Computed values

crystal; space group; theory; remark; result; measured
monolayer MoSi2N4 on Cr(110); -; r2SCAN+rVV10; -; "W_ad (unrelaxed) 0.901 J m⁻²; vertical distance between the monolayer and the surface 2.20 Å; work function Φ of the contact 5.07 eV; shift of the vacuum level caused by the 2D overlayer -1.58 eV"; -
copper indium sulfide (110) [I-42d] covered by aluminum arsenide (110) [F-43m]; -; r2SCAN+rVV10; -; "ideal work of separation 1.69 J m⁻²; shortest interfacial contact distance 2.29 Å; interfacial dipole shift 0.0102 eV"; -
Pm-3n Nb3Au(100) on I4/mmm Ba4Sb2O(001); -; r2SCAN+rVV10 with HSE06 band edges; this method failed a lab check: a barrier's change between two metals on one substrate; "n-SBH 0.168 eV; p-SBH 0.788 eV"; -
TaRu(101) [P4/mmm] on a potassium fluoride (100) [Fm-3m] substrate, lattice match 2; -; r2SCAN+rVV10 with HSE06 band edges; this method failed a lab check: a barrier's change between two metals on one substrate; "n-SBH 1.34 eV; p-SBH 7.06 eV"; -
R-3m Sb2Te3(0001) on Pnma SrV2O6(100); -; r2SCAN+rVV10 with HSE06 band edges; -; "VBO (Sb2Te3 relative to SrV2O6) 3.70 eV; CBO (Sb2Te3 relative to SrV2O6) -0.293 eV"; -
molybdenum diselenide (0001) [P63/mmc] covered by titanium nitride (100) [Fm-3m], lattice match 2; -; r2SCAN+rVV10; -; "shortest interfacial contact distance 2.89 Å; interfacial dipole shift -1.52 eV"; -
lanthanum oxysulfide (0001) [P-3m1] covered by triiron silicide (111) [Fm-3m]; -; r2SCAN+rVV10; this method failed a lab check: work of separation; ideal work of separation 2.45 J m⁻²; -
rubidium oxide (110) [Fm-3m] covered by Ca3SnO(110) [Pm-3m], lattice match 3; -; r2SCAN+rVV10; -; "ideal work of separation 1.09 J m⁻²; shortest interfacial contact distance 2.17 Å; interfacial dipole shift 1.51 eV"; -
MgSe2(100) [Pa-3] covered by LaPt2(111) [Fd-3m]; -; r2SCAN+rVV10; this method failed a lab check: work of separation; ideal work of separation 3.21 J m⁻²; -
cobalt monosilicide (100) [P213] on a silver aluminum selenide (101) [I-42d] substrate; -; r2SCAN+rVV10 with HSE06 band edges; this method failed a lab check: a barrier's change between two metals on one substrate; "n-SBH 1.02 eV; p-SBH 1.30 eV"; -
IGZO(11-20) [R3m] covered by PrHg(110) [Pm-3m]; -; r2SCAN+rVV10; -; "shortest interfacial contact distance 2.27 Å; interfacial dipole shift -0.663 eV"; -
gallium nitride channel with an a-Ta0.6Zr0.4O2.3 dielectric; -; r2SCAN with hybrid band edges; a learned potential made the glass; valence-edge offset (barrier for holes) 1.03 eV; -
monolayer gallium telluride/rhodium(110) interface; -; r2SCAN+rVV10 with HSE06 band edges; "the sheet didn't stay whole; this method failed a lab check: a barrier's change between two contacts, against spectra"; "n-SBH 0.851 eV; p-SBH 1.27 eV"; -
GaAsP (P fraction 0.875)/In0.125Al0.0625Ga0.8125As heterojunction on a (001) GaAs substrate; -; HSE06 with spin–orbit coupling; -; "CBO (In0.125Al0.0625Ga0.8125As relative to GaAs0.125P0.875) -0.165 eV; VBO (GaAs0.125P0.875 relative to In0.125Al0.0625Ga0.8125As) -0.262 eV; calculated band gap of GaAs0.125P0.875 1.61 eV; calculated band gap of In0.125Al0.0625Ga0.8125As 1.19 eV"; -
palladium monogermanide (011) [Pnma] covered by magnesium(0001) [P63/mmc]; -; r2SCAN+rVV10; -; "ideal work of separation 1.73 J m⁻²; shortest interfacial contact distance 2.56 Å; Φ(Mg) − Φ(PdGe) -0.873 eV"; -
zirconium monosilicide (010) [Cmcm] covered by hafnium dodecaboride (100) [Fm-3m]; -; r2SCAN+rVV10; -; "ideal work of separation 3.17 J m⁻²; shortest interfacial contact distance 2.08 Å; Φ(HfB12) − Φ(ZrSi) -0.375 eV"; -
Pa-3 PtP2(110) on F-43m BeS(110); -; r2SCAN+rVV10; -; "ideal work of separation 1.03 J m⁻²; shortest interfacial contact distance 2.13 Å; interfacial dipole shift 0.0160 eV"; -
molybdenum diselenide (0001) [P63/mmc] covered by potassium sulfate (100) [Pnma]; -; r2SCAN+rVV10; -; "ideal work of separation 0.181 J m⁻²; shortest interfacial contact distance 3.31 Å; interfacial dipole shift -0.234 eV"; -
monolayer SnS on VTe2; -; r2SCAN+rVV10; -; "W_ad (unrelaxed) 0.343 J m⁻²; vertical distance between the monolayer and the surface 3.37 Å; work function Φ of the contact 4.82 eV; shift of the vacuum level caused by the 2D overlayer -0.151 eV"; -
AgCu2PS4(010) [Pmn21] covered by scandium monosulfide (100) [Fm-3m]; -; r2SCAN+rVV10; this method failed a lab check: work of separation; ideal work of separation 0.842 J m⁻²; -
iron(110) in contact with calcium molybdate (001); -; r2SCAN+rVV10; -; interface distance d_int 1.38 Å; -
Sr2Nb2O7; Fd-3m; DFT-r2SCAN; -; cell volume per atom 13.7 A^3/atom; Sr2Nb2O7 (Cmc21): volume 13.58 Å³/atom (diffraction)
Sr3ZnNb2O9 (strontium zinc niobate); P-3m1, no. 164; DFT-r2SCAN; -; bulk modulus B 157 GPa; -
P21/m HfSe3(101) on Pbca ZnSb(100); -; r2SCAN+rVV10; -; "ideal work of separation 0.332 J m⁻²; shortest interfacial contact distance 2.44 Å; interfacial dipole shift 0.489 eV"; -
HfSi2 on AlAs(110); -; DFT-r2SCAN; -; energy per unit interface area 1.05 J m⁻²; -
niobium triselenide (10-1) [P21/m] covered by HoHg(110) [Pm-3m]; -; r2SCAN+rVV10; -; "ideal work of separation 1.61 J m⁻²; shortest interfacial contact distance 2.64 Å; Φ(HoHg) − Φ(NbSe3) -0.937 eV"; -
gallium phosphide (100) [F-43m] covered by Bi2OS2(001) [P4/nmm]; -; r2SCAN+rVV10 with HSE06 band edges; -; "VBO (Bi2OS2 relative to GaP) -0.662 eV; CBO (Bi2OS2 relative to GaP) -1.93 eV"; -
Fm-3m TiN(100) on Fm-3m Li3Sb(100); -; r2SCAN+rVV10; this method failed a lab check: work of separation; ideal work of separation 0.968 J m⁻²; -
CuMnAs(100) [P4/nmm] covered by LiGa(111) [Fd-3m]; -; r2SCAN+rVV10; -; "ideal work of separation 1.23 J m⁻²; shortest interfacial contact distance 2.48 Å; Φ(LiGa) − Φ(CuMnAs) -1.24 eV"; -
platinum(111) in contact with baddeleyite-type zirconia(001); -; r2SCAN+rVV10; -; interface distance d_int 1.71 Å; -
barium stannate/BaHf0.5Ti0.5O3 heterojunction on a (001) BaHf0.5Ti0.5O3 substrate; -; a dielectric-dependent hybrid with spin–orbit coupling; -; "VBO (BaSnO3 relative to BaHf0.5Ti0.5O3) -0.455 eV; calculated band gap of BaSnO3 3.26 eV; calculated band gap of BaHf0.5Ti0.5O3 4.22 eV"; -
gallium oxide (100) [C2/m] covered by silicon nitride (10-10) [P31c]; -; r2SCAN+rVV10 with HSE06 band edges; -; "VBO (Si3N4 relative to Ga2O3) 1.82 eV; CBO (Si3N4 relative to Ga2O3) 3.80 eV"; -